When rhombohedral ordered Ge₀.₂Si₀.₈ (R3m, No. 160) is calculated with DFT-PBEsol, the electron effective mass is 0.27 m₀.
We ran DFT-PBEsol on SnTi2O6 (C2) (+1% biaxial strain in the (001) plane) and found that its E_strained − E_unstrained is 0.245 meV/atom and its ⟨σ∥⟩ (tension positive) is 0.203 GPa.
We ran DFT-PBE on trigonal hafnium titanium vanadium nitride HfTiVN₃ (P3m1, No. 156) and found that its heat of formation is -1.45 eV atom⁻¹.
When tetragonal In₂GaPSb₂ (I4̄m2, No. 119) (-1% uniaxial strain along [001]) is calculated with DFT-r2SCAN (remark: without LO-TO splitting), the top zone-centre optical mode is 288 1/cm.
When cubic calcium titanium trioxide (Pm3̄m, No. 221) is calculated with MS2, the calculated smallest direct gap is 2.814 eV. In the lab, CaTiO3 (orthorhombic perovskite, Pnma) shows a smallest direct gap of 3.5 eV (Gamma-Gamma, approximate).
When tetragonal In₃SbP₂ (I4̄m2, No. 119) is calculated with DFT-PBE, the V/N is 29.6 Å3/atom.
We ran DFT-PBE on tetragonal rutile vanadium(IV) oxide and found that its V/N is 10.0 Å3/atom. Experiment gives VO2 (P42/mnm) a volume of 9.77 Å³/atom (diffraction).
When CdHgZnS3 (P3m1) is calculated with PBE+D3(BJ), the heat of formation is -0.58 eV atom⁻¹.
We ran r²SCAN+rVV10+SOC on InTe (P63/mmc) and found that its electron effective mass is 0.28 m₀. Measurements on InTe (tetragonal, I4/mcm) find an electron mass of 0.09 m_e.
We ran DFT-PBEsol on hexagonal Cu-Sn-Bi compound Cu₂SnBi (P6̄m2, No. 187) (remark: without LO-TO splitting) and found that its top zone-centre optical mode is 210 1/cm.
We ran DFT-PBE on HgZnGaP2 (P2/m) and found that its crystal density is 6.800 g cm⁻³, its nearest-neighbor distance averaged over all atoms is 2.550 Å, its a-axis lattice constant is 5.294 Å, its lattice constant b is 3.507 Å, its cell parameter along the c axis is 5.412 Å and its ∠(a, c) of the conventional cell is 104.9 degrees.
When monoclinic ordered NiGe₀.₂₅Si₀.₇₅ (Pm, No. 6) (+3% biaxial strain in the (001) plane) is calculated with AM05, the calculated bandgap energy is 0.00 eV.